Formula  Space group  Case  Theory  Remark  Result  observed
wurtzite lithium fluoride  -  -  PBE0  -  calculated smallest direct gap 10.73 eV  LiF (rock salt, Fm-3m): band gap 13.7 eV (mostly low-temperature values)
Al2LaO6Y  No. 155  biaxially strained by +1.2% in the (0001) plane  PBEsol  -  strain normal to the (0001) plane -0.586 %  -
HgMg6Te7  No. 160  -  PBE  -  formation energy -0.77 eV per atom  -
NbWS3Se  P3m1  -2.4% biaxial strain in the (0001) plane  rev-vdW-DF2  doubtful: the average over energy may be far from the value at the Fermi level itself, and can even change the other way  density of states within about 0.2 eV of the Fermi level 0.437 states/eV per atom  -
Al2BaO6Sn  No. 155  -  WC  doubtful: the gap is so narrow that the bands may be inverted  hole mass (harmonic mean over directions) 0.972 m_e  -
NaCl-type holmium arsenide  -  biaxially strained by +1.5% in the (110) plane  revTPSS  not the ground state  mean Fermi velocity 1.354 10⁵ m/s; largest spin moment on one atom 3.739 μB  -
InGaZnO4  R3m  +3% uniaxial strain along [0001]  PBEsol  -  lattice constant a 3.288 Å; lattice constant c 26.57 Å; density 6.285 g/cm³; mean distance to the nearest neighbour 1.998 Å; shortest distance from In to its first shell of neighbours 2.198 Å; longest distance from In to its first shell of neighbours 2.199 Å  InGaZnO4 (amorphous): density 5.9 g/cm³ (film, X-ray reflectivity)
PdSe  Fm-3m  -  PBE  doubtful: it includes the strain energy of another functional's geometry  formation energy -0.15 eV per atom  -
ordered Mg0.2Zn0.8O  No. 12  -  r²SCAN+D4  -  electron effective mass 0.25 electron masses  -
BiNaO6Ru2  No. 99  -  PBEsol  doubtful  magnetic moment 0.00 μB per atom  -
Ga4Te2SeS  P3m1  -  LDA  -  calculated smallest direct gap 0.267 eV  -
copper aluminate spinel  -  -  PBEsol+D3(BJ)  doubtful: it includes the strain energy of another functional's geometry  formation energy -2.30 eV per atom  formation enthalpy -1824 kJ/mol, or -2.701 eV/atom (powder, DSC of the reaction with CO)
AlGaIn3N2P3  No. 8  using the In3AlGaN2As3 cell parameters  HSEsol  -  calculated band gap 0.00 eV  -
W2CO  Cc  -  PBEsol  doubtful: it includes the strain energy of another functional's geometry  formation energy -0.35 eV per atom  -
C5Ti8  No. 166  under uniaxial strain of +0.75% in the [0001] direction  RPBE  -  density of states within about 0.4 eV of the Fermi level 0.509 states/eV per atom  -
AgAuNi4Sn4  No. 6  under uniaxial strain of +1.2% in the [010] direction  SevenNet-l3i5 (machine-learned potential)  -  volume 17.5 Å³ per atom  -